Simulation summary

CsLiFeCrV2O9 (P21/m) by r2SCAN meta-GGA -> V/N 14.6 Å³ per atom
GeO₃Ti₂ (Pmc2₁) by r²SCAN+U -> V/N 13.2 Å³ per atom
Zn2InNbN4 (Pc) by r2SCAN meta-GGA -> V/N 13.2 Å³ per atom
Na2IrSiO6 (P21/c) by HSE06 hybrid DFT -> V/N 9.6 Å³ per atom
O₆SiTi₃ (P2₁/m) by r²SCAN+U -> V/N 10.5 Å³ per atom
MgCr(O2)(PO4) (C2/m) by r²SCAN+U -> V/N 10.8 Å³ per atom
MoO₆Tl₂ (P2₁/c) by r2SCAN meta-GGA -> V/N 13.0 Å³ per atom
Co2NiB2 (Pnnm) by r2SCAN meta-GGA -> V/N 8.3 Å³ per atom
La2NiO4 (Cmce) by r²SCAN+U -> V/N 13.7 Å³ per atom [expt.: volume = 13.46 Å³/atom (diffraction)]
HfCo2Si2 (I4/mmm), no spin by r2SCAN meta-GGA -> V/N 13.1 Å³ per atom
Pd2SeS (Cccm) by r²SCAN+rVV10 -> V/N 18.5 Å³ per atom
Al₂MgO₆Si (Pnma) by r2SCAN meta-GGA -> V/N 9.2 Å³ per atom